Computed values

hybrid DFT (HSE06) predicts that AlCuMg2Se4 (space group I-42m, No. 121) (under biaxial strain of +1.5% in the (100) plane) has a theoretical minimum direct energy gap of 2.680 eV, an E_strain of 2.019 meV/atom and a mean in-plane normal stress in the tension-positive convention of 0.883 GPa.
rVV10 gives S2Te2TiV (space group P-6m2, No. 187) (remark: without LO-TO splitting) a maximum zone-center phonon frequency (no LO-TO splitting) of 344 1/cm.
DFT (r2SCAN) predicts that GeK2MgSe4 (space group I-42m, No. 121) (under biaxial strain of +1.2% in the (110) plane) has an ε_s of 8.1.
DFT (r2SCAN) predicts that zinc-blende copper(II) oxide (uniaxial [110] strain of -2.4%) has a cell volume per atom of 11.1 Å³/atom. In experiments on unstrained CuO (C2/c), the volume is 10.13 Å³/atom (diffraction).
MACE-MPA-0 (machine-learned potential) gives InPdSrZn2 (space group Imm2, No. 44) a minimum optical phonon frequency ω_min at the Γ point (imaginary modes negative) of 66.13 1/cm.
AM05 gives AlCu (space group P6/mmm, No. 191) (uniaxial strain ∥ [1-100]: +2.4%, transverse dimensions constant) (remark: doubtful) an E_strain of 4.761 meV/atom.
DFT (r2SCAN) gives AlBi3Ga3InSb2 (space group P1, No. 1) a cell volume per atom of 32.0 Å³/atom.
MS-B86bl predicts that Mg2PtRhCu4 (space group I4/mmm) has a DOS within ~0.2 eV of E_F of 0.322 states/eV per atom.
DFT (r2SCAN) predicts that WV2C3 (space group Cm) has a cell volume per atom of 9.6 Å³/atom.
DFT (r2SCAN) gives C5V2W3 (space group P-6m2, No. 187) a phonon-limited in-plane resistivity ρ_ab at 300 K of 43.15 μΩ·cm, a ρ_c (phonon-limited, 300 K) of 545.6 μΩ·cm, an EPC constant λ of 0.695 and a mean free path of electrons at 300 K of 2.629 nm.
hybrid DFT (HSE06) predicts that AgCd2InS4 (space group I-42m, No. 121) has an a of 5.905 angstrom, a cell parameter along the c axis of 11.55 angstrom, a D_calc of 4.749 g/cm3, a nearest-neighbor distance averaged over all atoms of 2.506 angstrom, a shortest Ag nearest-neighbour distance of 2.583 angstrom and a d_max from Ag to its first coordination shell of 2.583 angstrom.
hybrid DFT (HSE06) gives CuGa4Ir (space group I422, No. 97) a DOS within ~0.2 eV of E_F of 0.377 states/eV per atom.
DFT-LDA gives InMn4Nb (space group F-43m, No. 216) (remark: doubtful) a cell volume per atom of 12.7 Å³/atom.
DFT-LDA gives fluorite-type lead(II) fluoride a heat of formation of -2.51 eV/atom. When it is measured, the formation enthalpy is -675.99 kJ/mol (β, 298.15 K).
DFT (PBEsol) predicts that AgCu2 (space group Immm, No. 71) has an EPC constant λ of 0.149 and a mean free path of electrons at 300 K of 34.18 nm.
GFN1-xTB (tight binding) gives rock-salt GaN (space group Fm-3m) (remark: without LO-TO splitting) a maximum zone-center phonon frequency (no LO-TO splitting) of 106 1/cm. In the lab, GaN (F-43m) shows a highest zone-centre phonon of 552 cm⁻¹.
r2SCAN+SOC gives PdF3 (space group R-3c) (+1.8% shear strain between [1-100] and [11-20]) a DOS within ~0.2 eV of E_F of 0.559 states/eV per atom.
HSE12 gives MoC (space group Cmcm) a DOS within ~0.2 eV of E_F of 0.352 states/eV per atom and a mean Fermi velocity ⟨v_F⟩ of 7.895 10⁵ m/s.
DFT-LDA gives AsHgI3Zn2 (space group Pm, No. 6) a minimum optical phonon frequency ω_min at the Γ point (imaginary modes negative) of 24.21 1/cm.
r2SCAN+D3(BJ)-ATM predicts that Cl6Cs2LiTl (space group Fm-3m, No. 225) has a minimum optical phonon frequency ω_min at the Γ point (imaginary modes negative) of 51.79 1/cm, a direction-averaged optical dielectric constant of 3.227, a long-wavelength index of refraction (isotropic average) of 1.796 and a n_e − n_o of 0.000.
HISS predicts that STeW (space group R3m, No. 160) (under biaxial strain of +1% in the (0001) plane) has a theoretical E_g of 0.79 eV.
DFT (r2SCAN) gives AlAsIn3N2P (space group P1, No. 1) (uniaxial [001] strain of -3%) a theoretical E_g of 0.55 eV.
DFT (r2SCAN) predicts that Hf2O9PbSr3 (space group P-3m1, No. 164) (using the Ba3Hf2PbO9 cell parameters) has a minimum optical phonon frequency ω_min at the Γ point (imaginary modes negative) of -122.0 1/cm, a direction-averaged optical dielectric constant of 4.271, a long-wavelength index of refraction (isotropic average) of 2.067 and a n_e − n_o of -0.003.
DFT-LDA gives GeSi3WZr3 (space group Pm, No. 6) a DOS within ~0.2 eV of E_F of 0.539 states/eV per atom.
hybrid DFT (HSE06) gives ordered MgSe0.5Te0.5 (space group R3m, No. 160) (under biaxial strain of -2.4% in the (0001) plane) a theoretical minimum direct energy gap of 2.502 eV, an E_strain of 8.682 meV/atom and a mean in-plane normal stress in the tension-positive convention of -1.959 GPa.
DFT (PBEsol) gives As2Ba3Be3H3P (space group R3, No. 146) a cell volume per atom of 17.4 Å³/atom.
hybrid DFT (HSE06) predicts that InPd2W (space group P4/mmm, No. 123) has a cell volume per atom of 16.1 Å³/atom.
DFT (PBEsol) predicts that ordered CdS0.2Se0.2Te0.6 (space group R3m, No. 160) (uniaxial [0001] strain of +0.8%) (remark: doubtful: the gap is so narrow that the bands may be crossed or inverted) has a theoretical minimum direct energy gap of 0.075 eV.
DFT (r2SCAN) predicts that Au2Cd2MgY (space group P-3m1, No. 164) (+1.5% biaxial strain parallel to (0001), zero out-of-plane strain) has a DOS within ~0.2 eV of E_F of 0.454 states/eV per atom, an E_strain of 6.674 meV/atom and a mean in-plane normal stress in the tension-positive convention of 3.266 GPa.
DFT (PBEsol) predicts that AgIr3Ru2 (space group P4/mmm, No. 123) has a stiffness matrix element C33 of 410.9 GPa, a stiffness matrix element C44 of 146.3 GPa, a ν_VRH of 0.270, a longitudinal sound speed in the polycrystalline material of 5.403 km s⁻¹, a transverse sound velocity v_t of the polycrystalline aggregate of 3.034 km s⁻¹ and a Debye characteristic temperature from elastic data of 414.7 K.
DFT (r2SCAN) predicts that AuBa2Pt (space group Amm2, No. 38) has an a of 4.775 angstrom, a cell parameter along the c axis of 11.92 angstrom, a D_calc of 8.777 g/cm3, a nearest-neighbor distance averaged over all atoms of 3.167 angstrom and a shortest Pt nearest-neighbour distance of 2.997 angstrom.
DFT (r2SCAN) gives Li3PSe3Te (space group Cm, No. 8) an a of 8.620 angstrom, a lattice parameter b of 8.602 angstrom, a cell parameter along the c axis of 6.732 angstrom, a D_calc of 3.517 g/cm3, a nearest-neighbor distance averaged over all atoms of 2.372 angstrom and a lattice angle β of the conventional cell of 128.0 °.